First-principles data

Calculations on tetragonal Zn3Fe9O16 (P-4m2) with r²SCAN+U yield a formation energy of -1.69 eV/atom. With a study of an altermagnet's splitting in HSE06 (with r²SCAN+U's k-mesh correction), we obtain for tetragonal Mg2Co4GeO8 (I4/mmm) (remark: from a coarse k-mesh) a mean altermagnetic splitting in HSE06 of 0.069 eV. In experiments on FeAl3 (monoclinic, C2/m), the density is 3.95 g/cm³. With r2SCAN, we obtain for tetragonal FeAl3 (P42/mnm) a density of 3.73 g/cm³, an energy above competing phases of 10 meV/atom and a cohesive energy of 4.07 eV/atom. With r²SCAN+rVV10, we obtain for tetragonal YAuTe2 (P-421m) a formation energy of -1.01 eV/atom. With r²SCAN+U, we obtain for orthorhombic NaFeF4 (Cmcm) a formation energy of -2.66 eV/atom. With r2SCAN, we obtain for tetragonal AcCmIn2Po4 (I-4m2) a largest atomic moment of 6.93 μB, a magnetisation of 0.00 T and a lead of parallel spins over the best other order of -9 meV per magnetic atom. Calculations on rhombohedral NaYMn2O6 (R32) with r2SCAN yield a net magnetic moment of 0.00 μB/atom. With PBE, we obtain for tetragonal Eu4MnS5 (I4) a net magnetic moment of 2.30 μB/atom. Calculations on HgTlSi7As (P3m1) with r²SCAN+rVV10 yield a shear modulus of 25 GPa and a Young's modulus of 64 GPa. With r²SCAN+U, we obtain for orthorhombic BiFeO4 (P21212) a volume of 11.9 Å³/atom. In the lab, BiCrO3 (C2/c) shows a saturation moment per atom of 0.01 μB (in a saturating field, approximate weak net moment of antiferromagnet, below 120 K). Calculations on BiCrO3 (R3c) with r²SCAN+U yield a net magnetic moment of 0.00 μB/atom. Calculations on tetragonal Th3MnSb4N2 (P4/nmm) with r2SCAN yield a volume of 24.5 Å³/atom. Calculations on trigonal NiMnS2 (P-3m1) with HSE06 yield a net magnetic moment of 0.75 μB/atom. Calculations on trigonal LiBeBN2 (P3m1) with HSE06 yield a calculated band gap of 5.36 eV. With HSE06, we obtain for RbSnF3 (P63mc) a calculated least direct gap of 5.66 eV. Calculations on tetragonal Na2Tl5In (I4/mmm) with r2SCAN yield a formation energy of -0.10 eV/atom. Calculations on monoclinic Cr2VF6 (P21/c) with r²SCAN+U yield a largest atomic moment of 3.13 μB, a magnetisation of 1.12 T and a lead of parallel spins over the best other order of 2.4 meV per magnetic atom. With r²SCAN+U, we obtain for NiCoAlO4 (P2/c) a calculated least direct gap of 1.74 eV. With r²SCAN+U, we obtain for tetragonal MnTiO2F2 (I41md) a largest atomic moment of 4.17 μB, a magnetisation of 0.00 T and a lead of parallel spins over the best other order of -3 meV per magnetic atom. In the lab, BiOI (P4/nmm) shows a band gap of 1.7 eV (matlockite, indirect, approximate value). Calculations on tetragonal BiOI with HSE06 yield a calculated band gap of 2.33 eV. Calculations on tetragonal Zr9Os8Cl2 (P-4m2) with PBE yield a formation energy of -0.70 eV/atom. Measurements on BeF2 (amorphous, glass) find a density of 1.99 g/cm³. Measurements on BeF2 (phase not stated) find a cohesive energy of 5.13 eV per atom (heats of formation). Calculations on BeF2 (I-43m) with r²SCAN+rVV10 yield a density of 1.70 g/cm³, an energy above competing phases of 31 meV/atom and a cohesive energy of 5.38 eV/atom. Calculations on cubic SmBi3 (Pm-3m) (compare: mixture) with RPBE against the same mixture yield an energy in RPBE above the mixture of its competing phases of 81 meV per atom. Calculations on tetragonal GeTe2 (P42/nmc) with r²SCAN+rVV10 yield a shear modulus of 9.4 GPa and a Young's modulus of 25.6 GPa. Calculations on cubic Cs2KSb (Fm-3m) with r²SCAN+rVV10 yield a formation energy of -0.46 eV/atom. Calculations on orthorhombic Pb2CdF6 (Immm) with r2SCAN yield a formation energy of -2.52 eV/atom. With r²SCAN+U, we obtain for YbCoO3 (Pnma) a calculated least direct gap of 0.67 eV. Calculations on cubic CdMn3S4 (P-43m) with r2SCAN yield a magnetisation with spins free to turn of 0.00 T and a net moment per magnetic atom with spins free to turn of 0.00 μB. With PBEsol, we obtain for tetragonal Pt4AlSi (P4/nmm) a volume of 15.5 Å³/atom. As measured, Mn2ZnAs2 (P-3m1) has a volume of 19.13 Å³/atom (diffraction). With r²SCAN+rVV10, we obtain for monoclinic Mn2ZnAs2 (Cm) a volume of 18.7 Å³/atom. Calculations on CoMnF6 (P2/c) with r²SCAN+U yield a formation energy of -2.45 eV/atom. With PBE, we obtain for rhombohedral Na4HgP2 (R-3m) a formation energy of -0.38 eV/atom.